* CsCl-type RbBr: HSE06 theoretical direct gap E_g,dir 5.246 eV; vs experiment: RbBr (Fm-3m): band gap = 7.7 eV (single crystal)
* ordered Mg0.5Cd0.5WO4 (P2), uniaxially strained by +3.6% along [001], zero transverse strain: HSE06@PBE theoretical direct gap E_g,dir 4.856 eV
* Li3AgF4 (R-3m): SevenNet-l3i5+D3(BJ) (machine-learned potential) elastic stiffness c44 7.60 GPa
* ordered GaTe0.5Se0.5, 2D form, +2% uniaxial strain along the shortest lattice vector, other dimensions fixed: PET-OMat-S (machine-learned potential) (remark: without LO-TO splitting) highest-frequency Γ mode without LO–TO splitting 274 1/cm
* ordered In0.5Sc0.25Al0.25N (R3m), (0001) in-plane biaxial strain of -0.5%: SevenNet-0 (machine-learned potential) E(ε) − E(0) 0.678 meV per atom, average in-plane normal stress (+ tensile, − compressive) -1.870 GPa
* YSc4InN6 (Amm2), (001) in-plane biaxial strain of +2.4%: r2SCAN E(ε) − E(0) 9.624 meV per atom, average in-plane normal stress (+ tensile, − compressive) 4.452 GPa
* ordered AlSb0.2As0.8 (R3m): revTPSS hole effective mass (harmonic mean over directions) 0.286 mₑ
* MoNbCN (R3m), at 12 GPa: PBE relative volume variation -3.882 %
* Sn6O (P-31c): PBEsol ρ 7.465 g/cm³, average nearest-neighbor distance 2.485 Å, a-axis length 5.897 Å, cell length c 10.76 Å, first-shell ⟨d⟩ at the Sn site 2.485 Å
* Ag3Sb (Pmm2), -2% biaxial strain in the (100) plane: PW91 (remark: doubtful) mean Fermi speed 9.218 10⁵ m/s
* SbBP2 (P3m1): MS2 density of states within about 0.2 eV of the Fermi energy 0.240 states/eV per atom, mean Fermi speed 12.31 10⁵ m/s
* NaCl-type ZrS: PBE cell volume per atom 17.9 A^3/atom; vs experiment: ZrS (P4/nmm): volume = 19.88 Å³/atom (diffraction)
* TiPtSi (Pnma): PBE incompressibility 189 GPa
* HfN (P63/mmc), NiAs-type starting geometry: PBE cell volume per atom 12.2 A^3/atom; vs experiment: HfN (Fm-3m): volume = 11.53 Å³/atom (diffraction)
* cubic GeTe (Fm-3m): PBEsol cell volume per atom 25.8 A^3/atom; vs experiment: volume = 27.27 Å³/atom (diffraction)
* MnFePtNi9 (Amm2): PBEsol cell volume per atom 11.1 A^3/atom